MoAu2Cu [P4mm, tetragonal] was studied in WC (remark: doubtful), where its mean Fermi velocity equals 4.065 10⁵ m/s.

Within r²SCAN, Ag2ZnPbS4 [I-4, tetragonal] (remark: without LO-TO splitting) is found to have a highest zone-center phonon frequency of 296 cm⁻¹.

ordered Mg0.5Cd0.5Se [P-4m2, tetragonal] (biaxially strained by -1.5% in the (100) plane) was studied in LDA, where its volume equals 26.0 Å³ per atom.

Within r²SCAN, ZnGaAlS2O2 [C2] is found to have a hole mass (harmonic mean over directions) of 0.705 m_e, a highest zone-centre vibration of the computed cell of 705.1 cm⁻¹ and an energy of mixing from ZnGaAlS4 and ZnGaAlO4 in the I-4 structure of 75.47 meV/atom.

Within LDA, SnGeSb2S5 [R3m, rhombohedral] is found to have a volume of 22.4 Å³ per atom.

Within PBEsol, Sr4GeTe5 [I4/mmm, tetragonal] is found to have a bulk modulus of 38 GPa.

KBaHf2O6 [Fm-3m, cubic] was studied in r²SCAN, where its density of states within about 0.2 eV of the Fermi level equals 0.623 states/eV per atom.

Tl2NbIO6 [R3m, rhombohedral] was studied in r²SCAN, where its mean electronic relative permittivity equals 5.142, its long-wavelength refractive index (mean over directions) equals 2.268 and its birefringence (extraordinary less ordinary index) equals -0.214.

GaNbO4 [F-43m] was studied in PBEsol, where its Poisson's ratio (Hill average) equals 0.414, its longitudinal speed of sound in a polycrystal equals 6.749 km/s, its transverse speed of sound in a polycrystal equals 2.585 km/s and its elastic Debye temperature equals 298.5 K.

ordered Hf0.5Zr0.5O2 [P-4m2, tetragonal] (+1.5% shear deformation between [001] and [110]) was studied in HSE06, where its theoretical smallest direct gap equals 6.059 eV.

Within MACE-MPA-0 (machine-learned potential), ScGaCO [R-3m, rhombohedral] is found to have a formation energy of -1.43 eV per atom.

KAuF6 [R-3m, rhombohedral] was studied in optPBE-vdW, where its lowest optical phonon at the zone centre (negative if imaginary) equals -54.55 cm⁻¹.

Within PBEsol, Na2LiNbS4 [P-42m, tetragonal] is found to have a lowest optical phonon at the zone centre (negative if imaginary) of 40.26 cm⁻¹, a mean electronic relative permittivity of 2.584, a long-wavelength refractive index (mean over directions) of 1.607 and a birefringence (extraordinary less ordinary index) of 0.102.

Within r2SCAN+SOC, HgBe3S2Te2 [P3m1, trigonal] is found to have a density of states within about 0.2 eV of the Fermi level of 0.194 states/eV per atom.

Within mBEEF, HfNiCuAl [F-43m, cubic] is found to have a formation energy of -0.57 eV per atom.

Within r²SCAN, Ti3Si3Mo2Ru4 [I4/mmm, tetragonal] is found to have a formation energy of -0.69 eV per atom.

Y3InN [Pm-3m, cubic] (+2.25% (001) biaxial strain, out-of-plane dimension fixed) was studied in PBEsol, where its resistivity at 300 K equals 25.7 μΩ cm.

Sn2HfTe6 [C2/m, monoclinic] was studied in optPBE-vdW, where its formation energy equals -0.32 eV per atom.

BaSr3In4N4 [I4mm] was studied in r2SCAN+SOC, where its formation energy equals -0.57 eV per atom.

Within r²SCAN, Na3Bi2SbTe6 [C2/m, monoclinic] is found to have a mean distance from Bi to its 6 nearest neighbours of 3.153 Å and a mean distance from Sb to its 6 nearest neighbours of 3.097 Å.

Within RS-DDH, ordered Ga0.25Al0.75N [R3m, rhombohedral] (biaxially strained by +1% in the (0001) plane) is found to have a theoretical smallest direct gap of 4.865 eV. Experimentally, Ga0.25Al0.75N (alloy, P63mc) has a band gap of 5.2 eV (film, doped, 295 K, photoluminescence).

CdB2O4 [Cccm, orthorhombic] (under uniaxial strain of +1.6% in the [100] direction, other dimensions fixed) was studied in PBEsol0+SOC, where its theoretical band gap equals 5.53 eV.

Within LDA, lonsdaleite Si (biaxially strained by -1.5% in the (0001) plane) is found to have an energy relative to the unstrained cell of 6.570 meV/atom and a mean in-plane stress, positive in tension of -3.654 GPa.

gray Se (+3.38% shear deformation between [0001] and [1-100]) was studied in PET-MAD-S 1.6+D3(BJ) (machine-learned potential), where its lowest optical phonon at the zone centre (negative if imaginary) equals 94.10 cm⁻¹.

Within HSEsol, Rb2ThAu2S4 [C2/m] is found to have a theoretical band gap of 1.67 eV.

NbS2F2 [P-1, triclinic] was studied in LDA (remark: doubtful), where its hole mass (harmonic mean over directions) equals 3.515 m_e.

Within WC, BaSrLaTaO6 [Cm, monoclinic] is found to have a theoretical smallest direct gap of 3.871 eV.

Within SevenNet-0 (machine-learned potential), WNi3In2 [P4/mmm, tetragonal] (remark: doubtful: it relaxed to a cell whose proportions differ from the given one's by over 8%) is found to have an elastic constant C11 of 155.8 GPa, an elastic constant C12 of 169.4 GPa, an elastic constant C13 of 125.4 GPa, an elastic constant C33 of 180.8 GPa and an elastic constant C44 of 36.86 GPa.

ordered In0.5Ga0.25Al0.25P0.75As0.25 [Cm, monoclinic] (fixed In2GaAlP3Sb cell) was studied in HSE06, where its theoretical smallest direct gap equals 1.381 eV.

Within HSEsol, Zr2FePd [P4/mmm, tetragonal] is found to have a theoretical band gap of 0.00 eV.

Within TM, FePdCu2 [P4mm, tetragonal] is found to have a density of states within about 0.2 eV of the Fermi level of 0.576 states/eV per atom, a mean Fermi velocity of 4.499 10⁵ m/s, a spin polarisation near the Fermi level of -44.83 % and a largest spin moment on one atom of 2.897 μB.

In2B4As3Sb3 [P3m1, trigonal] was studied in PBEsol, where its lowest optical phonon at the zone centre (negative if imaginary) equals 27.03 cm⁻¹.